Simulation summary

At the DFT (r2SCAN) level, IrGe4 (space group P3121) shows an atomic volume of 17.5 Å³ per atom.
At the PET-OMat-S (machine-learned potential) level, UPdAs₂ (space group P4/nmm) shows an atomic volume of 19.0 Å³ per atom.
According to DFT-PBEsol, V₂FeNi₅ (space group Cmmm) has an atomic volume of 10.8 Å³ per atom.
At the DFT-PBEsol level, TiFeCoIn (space group F-43m) shows an atomic volume of 13.3 Å³ per atom.
According to DFT (r2SCAN), cubic calcium metasilicate perovskite (space group Pm3̄m) (-4.5% axial strain in the [001] direction) has an atomic volume of 9.0 Å³ per atom. As measured, unstrained CaSiO3 (P-1) has a volume of 13.23 Å³/atom (diffraction).
According to rev-vdW-DF2, PbAt₂ (space group P6₃mc) has an atomic volume of 44.7 Å³ per atom.
According to DFT (LDA), CsNaMgCdBi2 (space group Pmm2) has an atomic volume of 33.8 Å³ per atom.
According to DFT-PBEsol, Ba₆ZnAu (space group I4/mmm) has an atomic volume of 43.8 Å³ per atom.
According to DFT-PBEsol, ordered CuInTe₁.₅S₀.₅ (space group C2) (+2.4% axial strain in the [001] direction) has an atomic volume of 27.3 Å³ per atom.
At the r²SCAN+SOC level, Mg₄AgAl₃ (space group P4/mmm) shows an atomic volume of 18.7 Å³ per atom.
At the PET-MAD-S 1.6 (machine-learned potential) level, TiNi₃ (space group Pmmn) (15 GPa) shows an atomic volume of 10.7 Å³ per atom. As measured, TiNi3 (P63/mmc) at ambient pressure has a volume of 11.67 Å³/atom (diffraction).
At the hybrid DFT (HSE06) level, strontium indium sulfide (SrIn₂S₄) (space group I422) shows an atomic volume of 26.4 Å³ per atom. As measured, SrIn2S4 (Fddd) has a volume of 25.66 Å³/atom (diffraction).
According to rev-vdW-DF2, ZrSeTe (space group P3m1) (+2.4% biaxial strain in the (0001) plane) has an atomic volume of 28.4 Å³ per atom.
At the rev-vdW-DF2 level, HfTa₂Pt₂S₁₀ (space group C2/m) (3 GPa) shows an atomic volume of 18.7 Å³ per atom.
According to DFT (r2SCAN), CoPdNi₄ (space group C2/m) (-1.5% axial strain in the [100] direction) has an atomic volume of 11.4 Å³ per atom.
According to HSE06+D3, Al₂TeS₄ (space group C2/m) has an atomic volume of 24.3 Å³ per atom.
According to PET-OMat-S (machine-learned potential), NbAlMo₆ (space group P4/mmm) (+1.5% equibiaxial strain in (001)) has an atomic volume of 16.2 Å³ per atom.
At the rev-vdW-DF2 level, VPt2S2Se4 (space group P-3m1) (no spin) shows an atomic volume of 19.9 Å³ per atom.
At the rVV10 level, C10O10Re2 (space group C2/c) shows an atomic volume of 15.9 Å³ per atom.
At the PET-OMat-S (machine-learned potential) level, HfNbMnFe (space group F-43m) shows an atomic volume of 14.9 Å³ per atom.
At the MACE-MPA-0 (machine-learned potential) level, Co₂Ni₃Si₁₀ (space group Immm) (+1.2% equibiaxial strain in (001)) shows an atomic volume of 13.4 Å³ per atom.
At the r²SCAN+D3(BJ) level, BiSeI (space group P21/m) shows an atomic volume of 36.0 Å³ per atom. Experimentally, BiSeI (Pnma) has a volume of 32.34 Å³/atom (293 K, diffraction).
According to PET-MAD-S 1.6 (machine-learned potential), ordered Ba₀.₅Sr₀.₅PbS₂ (space group P2/m) has an atomic volume of 28.6 Å³ per atom.
At the GAM level, NdAlSi₂ (space group P3̄m1) shows an atomic volume of 20.1 Å³ per atom.
At the rev-vdW-DF2 level, GeOTe (space group P2₁/m) shows an atomic volume of 21.9 Å³ per atom.
At the DFT (r2SCAN) level, Ir₄In₃Pb₃ (space group P2/m) shows an atomic volume of 20.7 Å³ per atom.
At the PET-MAD-S 1.6+D3(BJ) (machine-learned potential) level, Sr₈SnPbO₁₂ (space group R3̄) (+2% axial strain in the [112̄0] direction) shows an atomic volume of 15.7 Å³ per atom.
According to DFT-PBEsol, LaAgW2O8 (space group I-4) (+1% uniaxial strain along [110]) has an atomic volume of 13.7 Å³ per atom.
According to MS-PBEl, cesium hexachlorotantalate (CsTaCl₆) (space group R3̄) has an atomic volume of 39.0 Å³ per atom.
According to DFT (r2SCAN), Sn₂LaTaO₆ (space group R3̄) has an atomic volume of 15.4 Å³ per atom.
At the SCAN level, W₃Ge (space group Pm3̄n) shows an atomic volume of 15.0 Å³ per atom.
According to DFT (r2SCAN), V₂Pt₃ (space group Immm) (4.5 GPa) has an atomic volume of 14.1 Å³ per atom.